compound; space group; system; theory; remark; result; expt.
Cs2PtCl4; P4/mmm; neutral Cs vacancy, 28-atom cell; PBEsol; -; "calculated largest spacing between adjacent energy levels near the Fermi level 2.151 eV; calculated gap between the highest occupied and lowest unoccupied levels 0.000 eV"; -
Ba2BiTaO6; R-3; Zn substituting for Ta, 1 in 4; PBEsol; -; "calculated largest spacing between adjacent energy levels near the Fermi level 1.847 eV; calculated gap between the highest occupied and lowest unoccupied levels 0.000 eV"; Ba2BiTaO6 (R-3): band gap = 3.2 eV (film, 40 nm, optical absorption)
Cd₂Mn₃O₈; C2/m, No. 12; -; HSE06; not the ground state; "calculated largest spacing between adjacent energy levels near the Fermi level 3.205 eV; calculated gap between the highest occupied and lowest unoccupied levels 3.205 eV; maximum local spin moment 2.787 μB"; -
In3GaSe4; Cm; Ge substituting for In (site 3 of 3), 1 in 12; HSE06+D3(BJ); -; "calculated largest spacing between adjacent energy levels near the Fermi level 0.248 eV; calculated gap between the highest occupied and lowest unoccupied levels 0.000 eV"; -
SeO₂; Pmc2₁, No. 26; -; HSE03; -; "calculated largest spacing between adjacent energy levels near the Fermi level 4.496 eV; calculated gap between the highest occupied and lowest unoccupied levels 4.496 eV"; -
Hf₃S₂Se₂Te₂; C2, No. 5; neutral sulfur-on-tellurium antisite, 27-atom cell; HSE03; -; "calculated largest spacing between adjacent energy levels near the Fermi level 0.818 eV; calculated gap between the highest occupied and lowest unoccupied levels 0.818 eV"; -
ZnTiF₆; P-31c, No. 163; hafnium dopant on a titanium site, 1 in 6; GW (G₀W₀@HSE06); -; "calculated largest spacing between adjacent energy levels near the Fermi level 9.306 eV; calculated gap between the highest occupied and lowest unoccupied levels 9.306 eV"; -
SrSnP₂O₈; P-3, No. 147; -; N12; -; "calculated largest spacing between adjacent energy levels near the Fermi level 4.152 eV; calculated gap between the highest occupied and lowest unoccupied levels 4.152 eV"; SrSnP2O8 (phase not stated): optical gap = 3.76 eV (UV absorption edge, UV-Vis absorption)
VP₂O₇; P1, No. 1; neutral oxygen vacancy (site 1 of 4), 40-atom cell; HSE06; -; "calculated largest spacing between adjacent energy levels near the Fermi level 3.306 eV; calculated gap between the highest occupied and lowest unoccupied levels 3.306 eV; net magnetic moment of the simulation cell (spin only) 6 μB; maximum local spin moment 1.550 μB"; -
Ba₂OsH₆; Fm-3m, No. 225; neutral barium vacancy, 36-atom cell; r²SCANh; -; "calculated largest spacing between adjacent energy levels near the Fermi level 2.057 eV; calculated gap between the highest occupied and lowest unoccupied levels 0.000 eV; net magnetic moment of the simulation cell (spin only) 2 μB; maximum local spin moment 0.508 μB"; -
ordered Ga₀.₇₅Al₀.₂₅P₀.₅Sb₀.₅; C2, No. 5; neutral antimony vacancy, 32-atom cell; HSE06; -; "calculated largest spacing between adjacent energy levels near the Fermi level 0.297 eV; calculated gap between the highest occupied and lowest unoccupied levels 0.000 eV"; -
ordered In₀.₂₅Ga₀.₇₅Se; -; germanium dopant on a gallium site (site 3 of 3) in a sheet, 1 in 12; vdW-DF3-opt2; -; "calculated largest spacing between adjacent energy levels near the Fermi level 1.224 eV; calculated gap between the highest occupied and lowest unoccupied levels 0.000 eV"; -
CsLi2BiBr6; R-3; Ti substituting for Bi, 1 in 4; ωB97X; doubtful; calculated largest spacing between adjacent energy levels near the Fermi level 8.300 eV; -
akimotoite (MgSiO3); R-3; Mo substituting for Mg, 1 in 8; HSE06; -; "calculated largest spacing between adjacent energy levels near the Fermi level 3.766 eV; calculated gap between the highest occupied and lowest unoccupied levels 1.964 eV; net magnetic moment of the simulation cell (spin only) 2 μB; maximum local spin moment 1.652 μB"; undoped MgSiO3 (enstatite, Pbca): band gap = 8.8 eV (300 K, normal-incidence specular reflectance)
LiBC4N4; P-43m; -; revPBE0; -; "calculated largest spacing between adjacent energy levels near the Fermi level 8.882 eV; calculated gap between the highest occupied and lowest unoccupied levels 8.882 eV"; -
HfSn₃O₈; Cm, No. 8; neutral oxygen vacancy (site 8 of 8), 36-atom cell; DD-r²SCANH; -; "calculated largest spacing between adjacent energy levels near the Fermi level 3.312 eV; calculated gap between the highest occupied and lowest unoccupied levels 3.312 eV"; -